Calculated properties

Calculations on the (11-20) face of InGaSbAs in P3m1, no. 156 (6.4 Å film) with MACE-MPA-0 (machine-learned potential) yield a surface energy of 0.30 J/m2.
Calculations on the (100) face of Hf3Ge2 in P4/mbm, no. 127 (10.8 Å film) with GGA-PBEsol yield a density of states within about 0.2 eV of the Fermi level of 0.892 states/eV per atom.
Calculations on HfZrTi2O8 in I-4, no. 82 with DFT-LDA (remark: doubtful: it includes the strain energy of another functional's geometry) yield an energy of formation of -3.67 eV/atom.
With PBEsol+D3(BJ), we obtain for Se_Cl in alpha-MgCl2 (under +2% of biaxial strain in the (0001) plane, 3.12% Se) a net spin moment of the cell of 1 μB and a largest spin moment on one atom of 0.686 μB.
With PET-OMat-S (machine-learned potential), we obtain for the (10-10) surface of PtTe in P63/mmc (11.0 Å film) a surface energy of 0.31 J/m2.
Calculations on NbRu2Al in P4/mmm, no. 123 with RPBE yield a density of states within about 0.4 eV of the Fermi level of 0.337 states/eV per atom.
With PBEsol+D3(BJ), we obtain for neutral H_i in beta-Si3N4 (28-atom cell) (remark: doubtful) a net spin moment of the cell of 0.000 μB and a largest spin moment on one atom of 0.000 μB.
Calculations on neutral N_i in In5BN6 in Cm, no. 8 (36-atom cell) with r2SCAN+D4 yield a net spin moment of the cell of 0.926 μB and a largest spin moment on one atom of 0.302 μB.
Calculations on a free-standing 2D crystal of SnGeSeTe in Pm, no. 6 (1 layer) with DFT-LDA yield a computed band gap of 0.27 eV.
With MACE-MPA-0 (machine-learned potential), we obtain for MgCd2ZnO4 in Amm2, no. 38 a bulk modulus of 96 GPa.
Calculations on Ga4Al2PN5 in C2, no. 5 with PET-OMAD-S+D3(BJ) (machine-learned potential) yield a bulk modulus of 165 GPa.
Calculations on a (10-10) thin film of Ag3In (about 8 Å thick) with GGA-PBEsol (remark: doubtful) yield a density of states within about 0.2 eV of the Fermi level of 0.332 states/eV per atom.
With GGA-PBE, we obtain for a neutral Ge vacancy (10-fold site) in MoGeSi in Pmn21 (24-atom cell, from the pure elements) a defect formation energy of 3.25 eV.
Calculations on neutral V_Sn in ilmenite-type MnSnO3 in R-3, no. 148 (40-atom cell) with GGA-PBE yield a net spin moment of the cell of 1.962 μB and a largest spin moment on one atom of 4.431 μB.
With GGA-PBEsol, we obtain for Mg4SnSi3N8 in P3m1 (remark: doubtful) a static permittivity of 10.6.
With SevenNet-0 (machine-learned potential), we obtain for cristobalite SiO2 in P41212, no. 92 a volume of 15.4 Å³/atom. Measurements on it find a volume of 14.35 Å³/atom (diffraction).
Calculations on hexagonal close-packed Zr with MEAM (force field) yield a volume of 23.2 Å³/atom. Measurements on it find a volume of 23.28 Å³/atom (diffraction).
With PET-OMat-S (machine-learned potential), we obtain for Si3SnGe2 in Cm, no. 8 a longitudinal speed of sound in a polycrystal of 5.463 km/s, a transverse speed of sound in a polycrystal of 3.250 km/s and an elastic Debye temperature of 372.4 K.
Calculations on the (110) face of Co2CdSi in P4/mmm, no. 123 (3.9 Å film) with GGA-PBE yield a density of states within about 0.2 eV of the Fermi level of 1.956 states/eV per atom.
With GGA-PBEsol, we obtain for the (010) face of monoclinic CaC2-II (4.1 Å film) a surface energy of 0.84 J/m2.
With GGA-PBE, we obtain for the (010) surface of SnSiGe in Cm (4.2 Å film, hydrogen-capped) an ionization energy of 4.99 eV.
Calculations on the (110) face of ordered Sc0.5In0.5N in P4/mmm, no. 123 (4.6 Å film) with GGA-PBEsol yield a mean distance to the nearest neighbour of 2.181 Å, a distance between the film's outermost nuclei of 2.384 Å and a shortest distance between two atoms of 2.084 Å.
With r2SCAN+rVV10, we obtain for a free-standing 2D crystal of GaS in R-3m, no. 166 (1 layer) a computed band gap of 2.92 eV. When GaS (3-layer polytype, R-3m) is measured, the band gap is 2.55 eV (film, room-temperature photoluminescence).
With r²SCAN, we obtain for the (11-20) face of Pb4CdSTe4 in R3m, no. 160 (6.6 Å film) a surface energy of 0.39 J/m2.